First-principles data

DFT-PBEsol predicts that antiperovskite InSc3N [Pm-3m] (-3% uniaxial strain along [111], other dimensions held) has a density of states within about 0.2 eV of the Fermi level of 0.441 states/eV per atom, an energy relative to the unstrained cell of 11.81 meV/atom and a uniaxial stress, positive in tension of -7.583 GPa.

PET-MAD-S 1.6 (machine-learned potential) predicts that BaSrAuBi intermetallic [F-43m] has a longitudinal speed of sound in a polycrystal of 2.540 km/s, a transverse speed of sound in a polycrystal of 1.296 km/s and an elastic Debye temperature of 133.1 K.

DFT (LDA) gives ordered Cd0.2Zn0.8Te [P3m1] (remark: doubtful: it includes the strain energy of another functional's geometry) a formation energy of -0.38 eV per atom.

SOGGA11 predicts that Li3CrMo2O6 [C2/m] (remark: not the ground state) has a magnetic moment of 0.14 μB per atom.

SCAN predicts that AgCu3Ga2 intermetallic [P3m1] has a formation energy of 0.04 eV per atom.

DFT-HSE06 predicts that MnNi7 intermetallic [Fm-3m] has a density of states within about 0.2 eV of the Fermi level of 0.361 states/eV per atom, a spin polarisation near the Fermi level of -31.30 % and a largest spin moment on one atom of 3.924 μB.

DFT-r2SCAN gives BaAg3Ga intermetallic [I4mm] a resistivity times mean free path, ρλ (along c) of 29.48 10⁻¹⁶ Ω m².

DFT-r2SCAN gives LiZn2GaCd intermetallic [I-4m2] (remark: without LO-TO splitting) a highest zone-center phonon of 236 cm⁻¹.

DFT-r2SCAN predicts that TiCu2Si (titanium copper silicide) [P4/mmm] has a density of states within about 0.2 eV of the Fermi level of 0.574 states/eV per atom, a mean Fermi velocity of 3.825 10⁵ m/s, a Drude plasma energy (mean over directions) of 4.659 eV, a Drude plasma energy (in the basal plane) of 4.759 eV, a Drude plasma energy (along c) of 4.452 eV and a resistivity times mean free path, ρλ (mean over directions) of 10.81 10⁻¹⁶ Ω m².

WC gives NiSr2O2F2 [I4/mmm] a formation energy of -2.92 eV per atom.

PET-OMAD-S (machine-learned potential) gives AuCuIn2Te4 (gold copper indium telluride) [I-4] a formation energy of -0.18 eV per atom.

MACE-MPA-0 (machine-learned potential) gives barium aluminum tantalate [Fm-3m] (remark: without LO-TO splitting) a highest zone-center phonon of 742 cm⁻¹.

MS0 predicts that antiperovskite GaCr3N has a calculated band gap of 0.00 eV.

PET-MAD-S 1.6+D3(BJ) (machine-learned potential) gives Na3LiH4Se4 [P1] (remark: doubtful) a formation energy of -0.68 eV per atom.

DFT-r2SCAN gives Mg2AgInSe4 (magnesium silver indium selenide) [I-42m] (at 2 GPa) a volume of 26.2 Å³ per atom.

GAM predicts that ScZr2N3 (scandium zirconium nitride) [C2/m] has a volume of 12.1 Å³ per atom.

r2SCAN+rVV10 gives HfIrCu [Cmcm] (-2.25% biaxial strain in the (010) plane, other dimensions held) a density of states within about 0.2 eV of the Fermi level of 0.504 states/eV per atom, an energy relative to the unstrained cell of 25.02 meV/atom and a mean in-plane stress, positive in tension of -11.90 GPa.

DFT-PBEsol predicts that In2GaAsPSb [Cm] has an elastic Debye temperature of 258.6 K.

HSE06+D3(BJ) gives Zn6Te5S [Cm] a calculated smallest direct gap of 1.593 eV.

r2SCAN-L gives La2FeZnO6 (lanthanum iron zinc oxide) [R-3] (at 20 GPa) a largest spin moment on one atom of 1.652 μB.

DFT-PBEsol predicts that ZnCd3Se3Te [Pm] (remark: doubtful) has a static dielectric constant of 11.1.

vdW-DF-C09 predicts that Na2YBiTe4 [P2/m] has a volume of 31.6 Å³ per atom.

DFT-HSE06 gives YHf2NbO8 [I-4] a density of 7.979 g/cm³, a mean distance to the nearest neighbour of 1.989 Å, a lattice constant a of 5.139 Å, a lattice constant c of 10.51 Å and a mean distance from the Y site to its 4 nearest neighbours of 2.266 Å.

r2SCAN+D3(BJ)-ATM+SOC gives wurtzite InAs [P63mc] a volume of 28.1 Å³ per atom. When InAs (F-43m) is measured, the volume is 27.79 Å³/atom (diffraction).

PET-OMat-S (machine-learned potential) predicts that Nb4W [R-3m] (remark: without LO-TO splitting) has a highest zone-center phonon of 209 cm⁻¹.

vdW-DF gives La2Ba2O2S3 [C2/m] a formation energy of -2.85 eV per atom.

HSEsol predicts that SrPdZnAl2 intermetallic [I4mm] has a bulk modulus of 69 GPa.

DFT-r2SCAN predicts that Na2AuAs (sodium gold arsenide) [Cmcm] (remark: without LO-TO splitting) has a highest zone-center phonon of 232 cm⁻¹.

DFT (LDA) predicts that MnFe2Si [Fm-3m] (-1.5% uniaxial strain along [001]) has a density of states within about 0.2 eV of the Fermi level of 0.999 states/eV per atom, a mean Fermi velocity of 1.336 10⁵ m/s, a spin polarisation near the Fermi level of 94.83 % and a largest spin moment on one atom of 2.261 μB.

RPA@r2SCAN gives L12 AlCu3 a formation energy of -0.18 eV per atom. Measurements on AlCu3 (phase not stated) find a formation enthalpy of -16.8 kcal/mol (298 K).

mBEEF predicts that ScTiMn4 intermetallic [F-43m] (-1% biaxial strain in the (111) plane) (remark: doubtful) has a density of states within about 0.2 eV of the Fermi level of 0.620 states/eV per atom, a spin polarisation near the Fermi level of 27.68 % and a largest spin moment on one atom of 1.712 μB.

MACE-MPA-0 (machine-learned potential) predicts that CuCdPbMgTe4 [P2/m] has a formation energy of -0.30 eV per atom.